When HfSiO4 in No. 65 is calculated with PBEsol (remark: doubtful), the lowest optical phonon at the zone centre (negative if imaginary) is 141.8 cm⁻¹.
We ran r2SCAN on VCoNiSi3 in No. 160 and found that its volume is 13 Å³ per atom.
We ran PBE+D3(BJ) on BiSbTe3 in R3m (-2.25% biaxial strain in the (0001) plane) and found that its lattice constant a is 4.233 Å, its lattice constant c is 30.80 Å, its density is 7.437 g/cm³, its mean distance to the nearest neighbour is 3.042 Å, its shortest distance from Bi to its first shell of neighbours is 3.044 Å and its longest distance from Bi to its first shell of neighbours is 3.218 Å.
We ran PBE on Al2AsSb in No. 160 and found that its lattice constant a is 4.227 Å, its lattice constant c is 20.75 Å, its density is 3.890 g/cm³, its mean distance to the nearest neighbour is 2.541 Å, its shortest distance from Sb to its first shell of neighbours is 2.633 Å and its longest distance from Sb to its first shell of neighbours is 2.684 Å.
When Ga3AlN3As in No. 156 is calculated with MACE-MPA-0 (machine-learned potential), the volume is 14 Å³ per atom.
When Hg4SSe3 in Cm is calculated with Stillinger-Weber (force field), the volume is 27 Å³ per atom.
When CsYTi2O6 in P4/mmm (at 5 GPa) is calculated with PBE, the lattice constant a is 3.951 Å, the lattice constant c is 7.749 Å, the density is 5.676 g/cm³, the mean distance to the nearest neighbour is 2.100 Å, the shortest distance from O to its first shell of neighbours is 1.899 Å and the longest distance from O to its first shell of neighbours is 1.994 Å.
We ran LDA on MnCr2O4 in No. 109 (remark: doubtful) and found that its hole mass (harmonic mean over directions) is 3.275 m_e.
We ran rev-vdW-DF2 on B2 ScPt and found that its energy of formation is -1.2 eV per atom. As measured, ScPt (Pm-3m) has a formation enthalpy of -209.6 kJ/mol.
We ran GFN1-xTB (tight binding) on C5Si7 in No. 156 (under 3 GPa) and found that its computed band gap is 0.0 eV.
When β-MoGe2 in I4/mmm (-0.5% biaxial strain in the (001) plane) is calculated with PBEsol, the lattice constant a is 3.280 Å, the lattice constant c is 8.211 Å, the density is 9.068 g/cm³, the mean distance to the nearest neighbour is 2.667 Å, the shortest distance from Ge to its first shell of neighbours is 2.663 Å and the longest distance from Ge to its first shell of neighbours is 2.774 Å. Measurements on unstrained MoGe2 (β, I4/mmm) find a = 3.313, c = 8.195 Å (X-ray diffraction). Measurements on unstrained MoGe2 (β, MoSi2 type, I4/mmm) find a density of 8.91 g/cm³ (X-ray).
We ran PBEsol on LiCdN in P21/c and found that its volume is 13 Å³ per atom.
We ran LDA on PbSn in No. 166 (ε_biax = +3% in the (10-10) plane) and found that its lowest optical phonon at the zone centre (negative if imaginary) is 18.64 cm⁻¹.
We ran PBEsol on B2 AuZn in No. 221 and found that its lattice constant a is 3.130 Å, its density is 14.21 g/cm³ and its mean distance to the nearest neighbour is 2.710 Å. As measured, it has a = 3.152 Å (CsCl type (B2)).
When Pt2Ni2GeSi3 in Pm (-2% uniaxial strain along [100]) is calculated with PET-OMat-S (machine-learned potential), the energy relative to the unstrained cell is 2.363 meV/atom and the uniaxial stress, positive in tension is -2.710 GPa.
We ran PBE on IrMoO4 in Cmmm (at 20 GPa) (remark: not the ground state) and found that its volume is 10 Å³ per atom.